How well do first-principles methods describe C18H10Ca2CuO14 (P-1)?

Volume. Calculations give 10.1 Å³/atom with r2SCAN+rVV10. Experiment gives 10.48 Å³/atom (296 K, diffraction).